Formula, Symmetry, measured, Method, Result
wolframite-type MoNiO4, P2/c, "MoNiO4 (C2/m): ordered moment 1.45 μB (for Ni, 1.5 K, neutron powder diffraction)", r²SCAN+U, largest atomic moment 1.69 μB; magnetisation 0.00 T; lead of parallel spins over the best other order -10 meV per magnetic atom
Al2CoLi3, P-3m1, -, GGA-PBE, largest atomic moment 0.24 μB; magnetisation 0.00 T; size of the spin polarisation at Fermi level 0.0 %; lead of parallel spins over the best other order -1 meV per magnetic atom